DFT results

Calculations on Ta<sub>4</sub>IrZn<sub>3</sub> intermetallic (Pmmm) with PET-MAD-S 1.6 (machine-learned potential) yield a V/N of 16 Å3/atom.
With r²SCAN, we obtain for barium bismuth bromide (Ba<sub>2</sub>BiBr) (R-3m) a B<sub>0</sub> of 21 GPa.
Experiment gives ZnCu (Pm-3m) a shear modulus of 36.9 GPa (298 K, Hill average of single-crystal elastic constants, ultrasonic), a C11 of 129 GPa (B2, single crystal, 298 K), a C12 of 110 GPa (B2, single crystal, 298 K), a C44 of 82.3 GPa (0 K, ultrasonic pulse-echo down to 4.2 K) and a Poisson's ratio of 0.356 (298 K, adiabatic, Hill average of single-crystal elastic constants, ultrasonic). Experiment gives ZnCu (bcc) a Young's modulus of 98.067 GPa (polycrystal). With PET-OMat-S (machine-learned potential), we obtain for beta-brass (ZnCu) a G<sub>VRH</sub> of 33.03 GPa, a Young's modulus E in the Hill approximation of 90.41 GPa, an elastic stiffness c11 of 122.7 GPa, an elastic stiffness c12 of 110.7 GPa, an elastic stiffness c44 of 83.53 GPa and a polycrystalline Poisson's ratio ν (Hill average) of 0.369.
Calculations on LiTaS3 (R3c) with GGA-PBEsol yield a computed bandgap energy of 0.6 eV.
Calculations on Rb2TaNbO6 (Imm2) with AM05 yield a computed direct band gap of 2.347 eV.
With HSE06, we obtain for Tl<sub>2</sub>SbBi (F-43m) a DOS near E<sub>F</sub> (about ±0.4 eV) of 0.145 states/eV per atom.
Calculations on yttrium lead carbide (Y<sub>3</sub>PbC) (Pm-3m) (biaxial ε<sub>∥</sub> = -1.6%, (110) plane) with PET-MAD-S 1.6 (machine-learned potential) yield a V/N of 23 Å3/atom.
When unstrained ZnS (phase not stated) is measured, the band gap is 3.8 eV (direct). Calculations on 15R-zinc sulfide (uniaxial strain ∥ [0001]: +1.5%) with M06-SX yield a computed bandgap energy of 3.4 eV.
With HSE06, we obtain for ZrMnCoSn intermetallic (F-43m) a heat of formation of 0.2 eV atom⁻¹.
Calculations on Y2WMoSi2C (Cm) with r²SCAN yield a cell length a of 11.07 Å, a unit-cell edge length b of 3.832 Å, a length of lattice vector c of 7.130 Å, a volumetric mass density of 7.094 g/cm^3, a mean nearest-neighbor separation of 2.305 Å and a cell angle beta (conventional cell) of 125.6 deg.
Calculations on CoPtNi<sub>2</sub>Ag<sub>4</sub> intermetallic (I4mm) with GGA-PBEsol yield a V/N of 14 Å3/atom.
Calculations on Sn<sub>3</sub>Ba<sub>8</sub>GeP<sub>8</sub> (P1) with r²SCAN yield an electron effective mass m* of 0.53 m_0.
Calculations on tetragonal UFe4C4 (I4/m, #87) with PBEsol+SOC (remark: doubtful: a missing or small moment may come from starting with too little spin, or none) yield a DOS near E<sub>F</sub> (about ±0.2 eV) of 1.308 states/eV per atom and a largest atomic spin magnetic moment of 0.014 Bohr magnetons.
Calculations on Nb<sub>8</sub>Ta intermetallic (I4/mmm) with r²SCAN yield a DOS near E<sub>F</sub> (about ±0.2 eV) of 1.437 states/eV per atom.
Measurements on unstrained TlCl (CsCl structure, Pm-3m) find a band gap of 3.25 eV (4.2 K, indirect, X6+ to R6-). With AM05, we obtain for rock-salt thallium chloride (Fm-3m) (+2% biaxial strain parallel to (110), zero out-of-plane strain) a computed bandgap energy of 2.5 eV.
Calculations on PbPt2S3Se3 (Cm) with rev-vdW-DF2 yield a heat of formation of -0.3 eV atom⁻¹.
With r²SCAN, we obtain for Fe3Ni (P4/mmm) a V/N of 12 Å3/atom.
Calculations on W<sub>4</sub>TiNbCN<sub>5</sub> (Pm) with r²SCAN yield an average Ti-site bond length (6 nearest neighbors) of 2.179 Å.
With r²SCAN, we obtain for Ti2Ni3 (Cmcm) a computed bandgap energy of 0.0 eV.
With PET-OMat-S (machine-learned potential), we obtain for lanthanum indium germanide (La<sub>6</sub>InGe<sub>2</sub>) (P-62m) a B<sub>0</sub> of 43 GPa.
With HSE06, we obtain for Mg4Pd3Cu (Cmmm) a computed bandgap energy of 0.0 eV.
Calculations on XeF<sub>2</sub> (xenon difluoride) (I4/mmm) (at 4 GPa) with MACE-MPA-0+D3(BJ) (machine-learned potential) yield a frequency of the lowest Γ-point optical mode (negative values denote imaginary frequencies) of 181.6 cm⁻¹.
Calculations on barium manganese zinc fluoride (BaMnZnF<sub>6</sub>) (P312) with MACE-MPA-0 (machine-learned potential) yield a G<sub>VRH</sub> of 19.48 GPa, a Young's modulus E in the Hill approximation of 52.26 GPa, an elastic stiffness c11 of 89.91 GPa, an elastic stiffness c12 of 49.89 GPa, an elastic stiffness c13 of 39.22 GPa and an elastic stiffness c33 of 67.53 GPa.
With GGA-PBEsol, we obtain for Mn<sub>3</sub>Al<sub>5</sub> intermetallic (Cmmm) (biaxial ε<sub>∥</sub> = -0.75%, (001) plane) a DOS near E<sub>F</sub> (about ±0.4 eV) of 0.551 states/eV per atom, a largest atomic spin magnetic moment of 2.263 Bohr magnetons, an elastic strain energy of 1.052 meV per atom and an average of the two in-plane principal stresses (tension taken as positive) of -1.556 GPa.